GaBN₂ (R3m), at 20 GPa by WC → calculated minimum direct band gap 3.202 eV
rutile TiO₂, +2% uniaxial strain along [001] by GW (G0W0 from PBE) → calculated minimum direct band gap 3.097 eV [measured: unstrained TiO2 (rutile, P42/mnm): smallest direct gap = 3.2 eV]
KLaTi₂O₆ (P4/mmm) by GW (G0W0 from PBE) → calculated minimum direct band gap 3.613 eV
GeSi₇ (P4̄3m) by r2SCANh → calculated minimum direct band gap 1.039 eV
SnF2 (P41212), started as P212121 by HSE06@PBE → calculated minimum direct band gap 4.891 eV
GaS (R3m), on the lattice of GaSe by HSE06@PBE → calculated minimum direct band gap 1.523 eV [measured: unstrained GaS (hexagonal, P63/mmc): smallest direct gap = 3.05 eV]
Mg4HfSiO8 (C2/m), +2% uniaxial strain along [010] by revPBE → calculated minimum direct band gap 3.412 eV
BP (F4̄3m), on the lattice of BAs by DFT-HSE06 → calculated minimum direct band gap 4.169 eV [measured: BP (F-43m): smallest direct gap = 4.25 eV (film, photo- and electroreflectance)]
Sr2TiSnO6 (P4/mmm) by DFT-PBEsol → calculated minimum direct band gap 2.932 eV
GaTe, sheet by DFT-PBE → calculated minimum direct band gap 1.698 eV
NaAgClBr (R3m), +1.5% biaxial strain in the (0001) plane, other dimensions held by HSE06@PBE → calculated minimum direct band gap 3.655 eV
Ge₂Si (C2/m) by DFT-PBEsol → calculated minimum direct band gap 0.652 eV
LaCuOSe (P4/nmm), -1% biaxial strain in the (110) plane by PBEsol0 → calculated minimum direct band gap 3.319 eV [measured: unstrained LaCuOSe (ZrCuSiAs type, P4/nmm): band gap = 2.8 eV]
InAl5As6 (Cm), on the lattice of InAl5P6 by GLLB-SC → calculated minimum direct band gap 2.611 eV
Ga₂AlAs₂Sb (I4̄m2), +1% biaxial strain in the (001) plane by PBEsol+D3(BJ) → calculated minimum direct band gap 0.384 eV
Sn3TiS5Se3 (P3m1) by HSEsol → calculated minimum direct band gap 1.081 eV
NaInS2 (R-3m), +2.4% biaxial strain in the (0001) plane by DFT (LDA) → calculated minimum direct band gap 1.910 eV
KLi₆BiO₆ (R3̄m), +0.5% uniaxial strain along [1-100] by GLLB-SC → calculated minimum direct band gap 3.392 eV
SrIBr (P4/nmm), at 1.5 GPa by LAK → calculated minimum direct band gap 3.470 eV [measured: SrIBr (Pnma) at ambient pressure: optical gap = 5.7 eV (78 K)]
β-H₂CdO₂, +1% biaxial strain in the (0001) plane, other dimensions held by WC → calculated minimum direct band gap 1.909 eV
Li8ZrO6 (R-3), at 9 GPa by DFT-PBEsol → calculated minimum direct band gap 5.353 eV
cubic KNbO₃ by HSE06@PBE → calculated minimum direct band gap 3.997 eV
Al4SeS3 (Pm) by DFT-PBE → calculated minimum direct band gap 1.944 eV
Sr₂ScNbO₆ (P4/mmm) by DFT-HSE06 → calculated minimum direct band gap 2.233 eV
SnPbSTe (R3m), at 3 GPa by HSE06@PBE (remark: doubtful: the gap is so narrow that the bands may be crossed or inverted) → calculated minimum direct band gap 0.057 eV
MgCd₂ZnO₄ (R3m) by DFT-r2SCAN → calculated minimum direct band gap 0.715 eV
GaAl₂P₃ (P3m1) by HSE06@PBE → calculated minimum direct band gap 2.988 eV
SiGe (P3m1) by DFT-PBEsol → calculated minimum direct band gap 0.765 eV
Sr₂HfZrO₆ (P4/mmm), at 8 GPa by GLLB-SC → calculated minimum direct band gap 6.842 eV
Mg₃ZnO₄ (Pm3̄m) by DFT-PBE → calculated minimum direct band gap 3.180 eV
InAlN₂ (P6̄m2) by DFT-PBEsol → calculated minimum direct band gap 1.306 eV [measured: Al0.5In0.5N (alloy, wurtzite, P63mc): optical gap = 2.56 eV (film, sputtered on sapphire, degenerate n-type 10^20-10^21 cm-3, Burstein-Moss shifted)]
CdZnTe2 (P3m1), +1% biaxial strain in the (0001) plane by DFT-r2SCAN → calculated minimum direct band gap 1.210 eV